DFT results

Crystal  Space group  System  experimental value  Functional  Remark  Result
D0c AlPt3  -  (101) surface plane, d_slab = 4.5 Å  -  DFT-PBEsol  -  mean distance to the nearest neighbour 2.621 Å; distance between the film's outermost nuclei 2.205 Å; shortest distance between two atoms 2.618 Å
monoclinic MoWSi4  C2/m  W_Mo[0], 36-atom host supercell, chemical potentials taken from the elemental phases  -  PET-OMAD-S (machine-learned potential)  -  formation energy 0.5 eV
pyrite-type AuSb2  -  Ge_Sb, 1 of 16 replaced  -  optB88-vdW  -  density of states within about 0.4 eV of the Fermi level 0.430 states/eV per atom
cubic SrF2  -  Ag_Sr, 1 of 8 replaced  -  SCAN  -  net spin moment of the cell 1 μB; largest spin moment on one atom 0.653 μB
CdI2-type SnSe2  -  2D sheet, 4L  -  HSE06@PBE  -  ionization potential 6.3 eV
monoclinic AlInO3  Cm  -  -  DFT-PBEsol  -  density 5.525 g/cm³; mean distance to the nearest neighbour 1.902 Å; lattice constant a 12.01 Å; lattice constant b 3.101 Å; lattice constant c 6.401 Å; β of the conventional cell 106.8 °
Al2PAs  P-4m2  neutral As vacancy, 64-atom cell  -  hybrid DFT (HSE06)  -  calculated gap between filled and empty levels 0.631 eV; net spin moment of the cell 1 μB; largest spin moment on one atom 0.041 μB
BN  -  2D sheet  -  hybrid DFT (HSE06)  -  ionization potential 6.6 eV
tetrataenite (FeNi)  -  (110) surface plane, d_slab = 7.0 Å  -  DFT-PBEsol  -  mean distance to the nearest neighbour 2.431 Å; distance between the film's outermost nuclei 5.205 Å; shortest distance between two atoms 2.423 Å
zinc blende GaSb  F-43m  -  -  DFT-PBE  -  volume 30 Å³/atom
Ga3AlAs4  P1  neutral As-on-Ga antisite (site 2 of 3), under +1% of biaxial strain in the (001) plane ({311} on the underlying cubic axes), 32-atom cell, from the pure elements  -  PW91  doubtful: it includes the strain energy of another functional's geometry  formation energy 2.1 eV
Pt5Cu3Al2  C2/m  Zn substituting for Pt (next to 2 Al, 4 Cu and 6 Pt), 6.67% Zn  -  DFT-PBEsol  -  density of states within about 0.4 eV of the Fermi level 0.478 states/eV per atom
NaCl  R-3m  -  NaCl (Fm-3m): volume = 22.43 Å³/atom (diffraction)  SevenNet-0 (machine-learned potential)  -  volume 23 Å³/atom
trigonal GaBP2  P3m1  (11-20) surface plane, d_slab = 7.0 Å  -  DFT (LDA)  -  calculated band gap 0.9 eV
As  Cmce  -  band gap = 0.29 eV (quoted from a scanning tunnelling study)  DFT-PBE  -  calculated band gap 0.0 eV
cubic GaAl7  Fm-3m  -  -  DFT-PBEsol  -  volume 16 Å³/atom
orthorhombic MoWS4  Pmmn  2D sheet, 2L  -  PBE+D3(BJ)  -  hole mass (harmonic mean over directions) 0.957 m_e
PbFCl-type BaFBr  -  Te_Br, dopant: Te, 25%  -  DFT-PBEsol  -  lattice constant a 4.485 Å; lattice constant c 7.544 Å; mean distance from the doped site to its 9 nearest neighbours 3.526 Å; change in volume per atom 3.562 %
orthorhombic tridymite (SiO2)  C2221  (110) surface plane, d_slab = 13.1 Å  bulk SiO2 (P42/mnm): optical gap = 8.75 eV (single crystal, 290 K, optical absorption threshold)  DFT-PBE  -  calculated smallest direct gap 2.133 eV
monoclinic Al3Cu5  C2/m  Zn_Cu (next to 2 Al and 10 Cu), 1 of 15 replaced  -  DFT-PBEsol  doubtful  lattice constant a 10.85 Å; lattice constant b 2.793 Å; lattice constant c 8.688 Å
trigonal Mo2S3Te  P3m1  Nb_Mo (next to 6 S), 1 of 8 replaced  -  PW91  doubtful: it includes the strain energy of another functional's geometry  substitution energy -1.1 eV
trigonal AlIn2P3  P3m1  -  -  hybrid DFT (HSE06)  -  calculated smallest direct gap 1.917 eV
monoclinic SnSi4C3Ge2  Cm  Va_Si[0] (site 3 of 4), 30-atom host supercell, chemical potentials taken from the elemental phases  -  DFT (LDA)  -  formation energy 4.7 eV
rhombohedral Ga3In2As4Sb  R3m  (11-20) surface plane, d_slab = 4.2 Å  -  PET-OMAD-S (machine-learned potential)  -  surface energy 0.5 J/m2
Zr8N8Cl6IBr  -  2D sheet  -  DFT (r2SCAN)  -  mean distance to the nearest neighbour 2.323 Å; height between the outermost atoms 6.068 Å; lattice constant a 7.147 Å; lattice constant b 8.243 Å; mean distance from Br to its 2 nearest neighbours 2.766 Å; mean distance from I to its 2 nearest neighbours 2.972 Å
monoclinic HgCd5S6  Cm  (010) surface plane, d_slab = 12.6 Å  -  Stillinger-Weber (force field)  -  surface energy 0.9 J/m2
TiV3Co3PdSi4  Pm  -  -  SevenNet-l3i5 (machine-learned potential)  -  formation energy -0.6 eV/atom
monoclinic GaIn3Te2Se2  C2  -  -  MACE-MPA-0 (machine-learned potential)  -  volume 32 Å³/atom
rokühnite (H4FeO2Cl2)  -  Va_Fe[0], supercell of 36 atoms  -  DFT-PBE  -  net spin moment of the cell 14 μB; largest spin moment on one atom 3.610 μB
orthorhombic TiGeO4  Cmmm  (100) surface plane, d_slab = 9.6 Å  -  DFT-PBEsol  -  ionization potential 7.5 eV
TlTaS3  Pnma  -  -  rev-vdW-DF2  doubtful: it includes the strain energy of another functional's geometry  formation energy -0.9 eV/atom
monoclinic AlGa2In2P5  Cm  -  -  DFT-PBEsol  -  calculated band gap 1.4 eV